Computed values

1. hexagonal Ba2MgSb3Y [P6_3/mmc]: DFT (r2SCAN) net magnetic moment μ 0.0 μB/atom
2. cubic BiLi8Na4Sn3 [Pm-3m]: r2SCAN, from the optical spectrum intraband plasma frequency 3.86 eV
3. orthorhombic Hf2O8ScTa [Immm]: PBE0, of the electrons alone, at long wavelengths refractive index anisotropy (Δn) 0.100, refr. index 2.056
4. orthorhombic Bi2O3 [Pbca]: r2SCAN+rVV10 volume 17 Å³/atom; vs measured: Bi2O3 (P-421c): volume = 16.91 Å³/atom (diffraction)